Computed values

Within HSE06@PBE, a sheet of Ge5SiP6 in Cm (1 layer) is found to have a theoretical energy band gap of 2.36 eV.
The (001) surface of Sr2MnO4 in I4/mmm (6.3 Å film) was studied in AM05 (remark: not the ground state), where its magnetic moment per atom equals 0.43 μ_B/atom.
Au(Al) (q = 0) in AlAs2AuLi2 in R3m (supercell of 24 atoms) was studied in revPBE+D3(BJ), where its electronic DOS in a window of about ±0.4 eV centered on the Fermi energy equals 0.180 states/eV per atom.
Measurements on GeO2 (P42/mnm) find a volume of 9.26 Å³/atom (diffraction). Within SevenNet-0 (machine-learned potential), rutile GeO2 in P42/mnm is found to have an atomic volume of 9.7 Å³ per atom.